Computed values

rSCAN gives Zr2HfMg (Pmm2) (at p = 8 GPa) a density of electronic states g(E) within roughly 0.2 eV on either side of the Fermi level of 0.955 states/eV per atom.
SevenNet-0 (machine-learned potential) predicts that FeCu (P-6m2) has a formation enthalpy of 0.12 eV/atom. In experiments on FeCu (alloy, Fm-3m), the formation enthalpy is 25.99 kJ/mol (DSC heat of decomposition into Fe and Cu).
PET-MAD-S 1.6 (machine-learned potential) gives nitratine (sodium nitrate) (R-3c) (-3% biaxial strain parallel to (0001)) a lowest Γ-point phonon frequency excluding acoustic modes (imaginary reported as negative) of 81.32 cm^-1.
rev-vdW-DF2 gives silicon carbide (P63/mmc) a calculated direct gap Eg,dir of 0.910 eV. When SiC (cubic, F-43m) is measured, the smallest direct gap is 6.0 eV (300 K).
GLLB-SC gives H2ZrTeO6 (R-3) a calculated direct gap Eg,dir of 5.381 eV.
MACE-MPA-0 (machine-learned potential) predicts that SnAg3 (Pm-3m) (fixed Pt3Sn cell) (remark: without LO-TO splitting) has a maximum zone-center phonon frequency (no LO-TO splitting) of 195 cm^-1.
DFT (PBE) predicts that SiSn (P63mc) (+0.5% biaxial strain parallel to (0001)) (remark: doubtful) has a strain perpendicular to the (0001) plane of -0.173 %.
DFT (PBEsol) predicts that NbFePb2O6 (Pmm2) (alternating spin-up and spin-down (100) planes) has a mass density of 8.296 g/cm3 and a mean nearest-neighbour (NN) spacing of 1.995 Å. In the lab, PbNb0.5Fe0.5O3 (alloy, rhombohedral perovskite, R3m) shows a density of 8.47 g/cm³ (ceramic, 298 K, X-ray density, X-ray diffraction).
GFN1-xTB (tight binding) predicts that WNbS2Se2 (P-6m2) has a density of electronic states g(E) within roughly 0.2 eV on either side of the Fermi level of 0.822 states/eV per atom, a stiffness matrix element C11 of 69.28 GPa, a stiffness matrix element C12 of 69.13 GPa, a stiffness matrix element C13 of 21.62 GPa, a stiffness matrix element C33 of 87.93 GPa and a stiffness matrix element C44 of 7.81 GPa.
DFT (PBE) gives InNi2YLu (Amm2) (+3% biaxial strain parallel to (100)) a density of electronic states g(E) within roughly 0.2 eV on either side of the Fermi level of 0.557 states/eV per atom.
DFT (PBE) predicts that GaSc2YN4 (Cm) (remark: doubtful: it includes the strain energy of another functional's geometry) has a formation enthalpy of -1.31 eV/atom.
DFT (PBEsol) predicts that GeSn2N4 (Pm) (remark: doubtful: it includes the strain energy of another functional's geometry) has a formation enthalpy of 0.07 eV/atom.